Computed values

In experiments on TiO2 (I41/amd), the volume is 11.17 Å³/atom (diffraction). According to CHGNet 0.3.0 (machine-learned potential), anatase TiO2 (No. 141) has an average volume per atom of 11.7 Å^3/atom. According to PET-MAD-S 1.6 (machine-learned potential), tetragonal HfTi2AlB (No. 123) has an average volume per atom of 16.4 Å^3/atom. At the r2SCAN level, tetragonal TiSiSb (No. 129) shows an average volume per atom of 17.9 Å^3/atom. At the rVV10 level, rhombohedral H3SI (No. 160) shows an average volume per atom of 17.9 Å^3/atom. According to PET-OMat-S+D3(BJ) (machine-learned potential), rhombohedral GeBiTe3 (No. 148) (+3% uniaxial strain along [1-100]) has an average volume per atom of 32.4 Å^3/atom. According to PBEsol, Mg2Zn3O5 (R3m) has an average volume per atom of 11.8 Å^3/atom. According to PET-OMat-S (machine-learned potential), rhombohedral Cd2SSe (No. 160) (+3% biaxial strain in the (0001) plane) has an average volume per atom of 29.0 Å^3/atom. According to r2SCAN+D3(BJ)-ATM, rhombohedral Ba2BiTaO6 (No. 148) has an average volume per atom of 15.7 Å^3/atom.